Calculated properties

1. Mo6WTa2 (space group C2/m), under uniaxial strain of +2% in the [001] direction, other dimensions fixed: HSE06 calculated energy band gap 0.00 eV
2. AgLaSrSe3 (space group C2/m), +1.5% biaxial strain parallel to (010): HSE06 calculated energy band gap 1.73 eV
3. C40 CrSi2 (space group P6222): LC-ωPBE calculated energy band gap 5.88 eV [observed: band gap 0.35 eV (C40 hexagonal, indirect)]
4. YC (yttrium monocarbide) (space group P-6m2): HSE06 calculated energy band gap 0.00 eV
5. W3TaSSe7 (space group P3m1), ε_[11-20] = -1%, uniaxial: r²SCAN+D3(BJ) calculated energy band gap 0.00 eV
6. Cd3SeTe2 (space group Immm): GAM calculated energy band gap 0.00 eV
7. Pb2Zn2Ba3Si2 (space group Cm): BEEF-vdW calculated energy band gap 0.00 eV
8. orthorhombic barium silicide (space group Pnma), +1.5% (010) biaxial strain, out-of-plane dimension fixed: B1WC calculated energy band gap 1.61 eV [observed: unstrained BaSi2 (orthorhombic, BaSi2 type, Pnma): band gap 1.3 eV (300 K, indirect; one of two listed values)]
9. C7H3ClN2O2 (space group P-1): HSE06+D3(BJ) calculated energy band gap 3.78 eV
10. BaZrAs2 (space group P63/mmc), -0.5% biaxial strain in the (10-10) plane: HSE06 calculated energy band gap 0.00 eV
11. PtMn3 (space group P-4m2), +4.5% (100) biaxial strain, out-of-plane dimension fixed: PBEsol calculated energy band gap 0.00 eV [observed: unstrained PtMn3 (cubic L1_2, Pm-3m): band gap 0 eV (metallic, no gap)]
12. Cu4NiIr5 (space group P3m1): r²SCAN calculated energy band gap 0.00 eV
13. Ti2TaSe4Te2 (space group P3m1), +2% biaxial strain parallel to (0001): HSE06+D3(BJ) calculated energy band gap 0.00 eV
14. CoPtNiSi6 (space group P3m1): HSE06 calculated energy band gap 0.00 eV
15. C6H12 (space group P21/c), pressurized to 3 GPa: DD-RSH-CAM calculated energy band gap 10.59 eV
16. Ta2Co7 (space group C2/m): rMS-RPBEl calculated energy band gap 0.00 eV
17. PdCa4Se6 (space group R-3c): HSE06@PBE calculated energy band gap 0.54 eV
18. MnLa2CdO6 (space group R3), R3 chemical order, 71% hetero-pairs: r²SCAN+rVV10 calculated energy band gap 2.79 eV
19. ZnAg4Sc5 (space group P4/mmm): HSE06 calculated energy band gap 0.00 eV
20. AuNi2Hf2 (space group P4/mbm): LAK calculated energy band gap 0.00 eV
21. TiP2O6F2 (space group P-3m1): GW (G₀W₀@r²SCAN) calculated energy band gap 4.99 eV
22. rhombohedral Bi (space group R-3m), -2% biaxial strain in the (10-10) plane: HSE06 calculated energy band gap 0.00 eV [observed: unstrained Bi (R-3m): smallest direct gap 0.01 eV (semimetal, gap at L point, approximate)]
23. FeBaSeO6 (space group C2), spin spiral with a rotation angle of 90°: HSE06 calculated energy band gap 3.37 eV
24. Bi2AuK2Cs3 (space group R-3m): vdW-DF2 calculated energy band gap 0.37 eV